Computed values

monoclinic In6PAs2Sb3 in Pm, #6
functional: DFT (PBEsol)
calculated bandgap energy: 0.00 eV

hexagonal ordered Sn0.25Ge0.75Br2 in P-6m2, #187
functional: r2SCAN+rVV10
calculated bandgap energy: 1.80 eV

orthorhombic BVO4 in Cmmm, #65
functional: B3LYP
calculated bandgap energy: 1.62 eV

trigonal HfZrMo4N6 in P312, #149, +1% biaxial strain in the (0001) plane, other dimensions held
functional: DFT (PBE)
calculated bandgap energy: 0.00 eV

β-Mn2V2O7 in C2/m, #12
functional: PBE0
calculated bandgap energy: 1.96 eV
observed: band gap 1.75 eV (beta, monoclinic thortveitite-like, powder, UV-vis diffuse reflectance)

Cs2Cd2Cl3Br3 in P-6m2, +3% biaxial strain in the (10-10) plane
functional: HSE06@PBE
calculated bandgap energy: 4.13 eV

YScAlN3 in Imm2
functional: TASK
calculated bandgap energy: 1.42 eV

ScAl2BN4 in Cm
functional: r2SCAN+rVV10
calculated bandgap energy: 2.32 eV

cubic SrHfO3 in Pm-3m
functional: RPBE
calculated bandgap energy: 3.83 eV
observed: band gap 6.1 eV (cubic perovskite)

monoclinic GaAlAsP in Pm, #6, -3% uniaxial strain along [010]
functional: GLLB-SC
calculated bandgap energy: 1.74 eV

zinc-blende ZnO, +1.8% shear strain between [001] and [110]
functional: GW (G0W0@PBE)
calculated bandgap energy: 1.80 eV
observed: unstrained ZnO (zinc blende, F-43m): band gap 3.27 eV

trigonal TiSiC2 in P3m1, #156, +1.6% biaxial strain in the (0001) plane, other dimensions held
functional: AM05
calculated bandgap energy: 0.77 eV

orthorhombic ScCa2TaO6 in Pmm2, #25
functional: r2SCAN+rVV10
calculated bandgap energy: 3.27 eV

hexagonal ordered W0.5Mo0.5Te2 in P-6m2, #187, at 1 GPa
functional: HSE06 hybrid DFT
calculated bandgap energy: 1.01 eV

tetragonal Ba in I4/mmm, #139
functional: AM05
calculated bandgap energy: 0.00 eV
observed: Ba (bcc, Im-3m): band gap 0 eV (a metal, no gap)

Ta2V3Si in P63/mmc
functional: DFT (PBE)
calculated bandgap energy: 0.00 eV

MgZnO2 in R-3m, -3% uniaxial strain along [0001]
functional: revPBE
calculated bandgap energy: 2.86 eV
observed: Mg0.5Zn0.5O (alloy): band gap 4.5 eV (film)

hexagonal ordered Ge1.5Si1.5N4 in P-6, #174, -1% biaxial strain in the (0001) plane
functional: HSE06@PBE
calculated bandgap energy: 4.87 eV

double perovskite Sr2NiMoO6 in I4/m, #87, +1% uniaxial strain along [100]
functional: r2SCAN+rVV10
calculated bandgap energy: 1.70 eV
observed: Sr2NiMoO6 (I4/m): band gap 2.1 eV (nanostructure, optical absorption)

4H-SiC in P63mc, started as P63mc (form 1)
functional: rSCAN
calculated bandgap energy: 2.62 eV
observed: band gap 3.26 eV (4H polytype)

orthorhombic SrPbTi2O6 in Pmm2, #25
functional: HSE06 hybrid DFT
calculated bandgap energy: 3.33 eV
observed: Pb0.5Sr0.5TiO3 (alloy): optical gap 3.55 eV (film)

alpha-quartz SiO2 in P3121, #152, +3% biaxial strain in the (11-20) plane
functional: DFT-LDA
calculated bandgap energy: 5.99 eV
observed: unstrained SiO2 (quartz, P3121): band gap 9.0 eV (approximate)

rhombohedral ZrSi5N8 in R-3m, #166
functional: DFT (PBE)
calculated bandgap energy: 1.57 eV

NaCl-type ZrAs, +1% biaxial strain in the (001) plane
functional: DFT (PBEsol)
calculated bandgap energy: 0.00 eV
observed: unstrained ZrAs (P63/mmc): band gap 0 eV (metallic, no gap)

B1 SrTe, +2.4% uniaxial strain along [001], other dimensions held
functional: GW (G0W0@PBE)
calculated bandgap energy: 3.00 eV
observed: unstrained SrTe (Fm-3m): smallest direct gap 3.6 eV (optical spectroscopy)

layered LiTiS2 in P-3m1, #164
functional: vdW-DF-cx
calculated bandgap energy: 0.00 eV

tetragonal MgSnO2 in P4mm, #99
functional: HSE06@PBE
calculated bandgap energy: 2.45 eV

rhombohedral CaLa2HfZn4 in R-3m, #166, +2% uniaxial strain along [0001], other dimensions held
functional: DFT (PBEsol)
calculated bandgap energy: 0.00 eV

monoclinic YInSi2O7 in C2, #5, -3% uniaxial strain along [001]
functional: HSE06@PBE
calculated bandgap energy: 5.22 eV

trigonal AlScO3 in P3m1, #156
functional: HSE06 hybrid DFT
calculated bandgap energy: 5.25 eV

orthorhombic HfZrTi2O8 in Cmm2, #35
functional: GW (G0W0@PBEsol)
calculated bandgap energy: 3.90 eV

orthorhombic ordered HfSi0.875Ge0.125 in Fmmm, #69, on the lattice of Ti8Si7Ge
functional: DFT (PBEsol)
calculated bandgap energy: 0.00 eV